DFT results

YSeH (P-6m2), +2.4% uniaxial strain along [11-20] by GW (G0W0@PBE) -> computed minimum direct band gap 2.808 eV
Al2AsSb (P-4m2) by DFT-LDA (remark: doubtful) -> average electronic part of the relative permittivity 11.37, isotropically averaged refractive index n(λ → ∞) 3.372
Al1 As6 Ga7 P2 (R3) by DFT (PBEsol) -> volume per atom 20.2 Å³ per atom
C1 N2 Nb1 Ta2 (Imm2) by DFT (PBE) -> formation energy from the elements -0.90 eV/atom
S3 Se2 Sn4 Te3 (Pm), uniaxial [010] strain of -2.4% by optB86b-vdW -> DOS within ~0.4 eV of E_F 0.315 states/eV per atom
Bi1 Sb1 Se3, isolated sheet by DFT (PBE) -> CBM depth below vacuum 5.08 eV
cubic lead(II) zirconate by r2SCAN meta-GGA -> volume per atom 14.4 Å³ per atom [observed: PbZrO3 (Pbam): volume = 14.25 Å³/atom (300 K, diffraction)]
Ge1 Si1 (P3m1) by PBEsol0 -> computed energy gap 1.60 eV [observed: Si0.5Ge0.5 (alloy, amorphous): optical gap = 1.45 eV (film, hydrogenated a-Si,Ge:H, about 50 at.% Ge, glow discharge, Tauc plot)]
Mo1 N3 W2 (Amm2), (010) plane strained biaxially by +3%, remaining dimensions unchanged by BLYP -> computed energy gap 0.00 eV
B1 Ga1 P2 (P-4m2) by DFT-LDA -> bulk modulus B_0 124 GPa
Hg2 S1 Se1 (P-4m2) by DFT-LDA -> volume per atom 26.3 Å³ per atom
rock-salt lithium chloride (Fm-3m), biaxially strained by +1% in the (111) plane by DFT (PBEsol) -> static dielectric constant 12.1 [observed: unstrained LiCl (Fm-3m): static permittivity = 10.62]
PtPdZn2 (Pmmm) by DFT (PBE) -> density of states at the Fermi energy 0.198 states/eV per atom, mean Fermi speed 11.24 10⁵ m/s
PdPtCo2O4 (C2/m), +3% biaxial strain in the (100) plane, other dimensions held by DFT (PBEsol) -> mean nearest-neighbor separation 1.938 Å, shortest Co–X distance (X in the first shell) 1.913 Å, longest Co–X distance (X = first-shell neighbor) 1.925 Å
Nb1 O6 Ru1 Sr2 (I4/m), -3% uniaxial deformation along [110], cell otherwise fixed by DFT (PBE) -> magnetic moment per atom 0.10 μ_B/atom
Ag1 In2 Ni1 (P2/m) by MACE-MPA-0 (machine-learned potential) (remark: without LO-TO splitting) -> highest phonon wavenumber at q = 0 (without LO–TO splitting) 198 cm⁻¹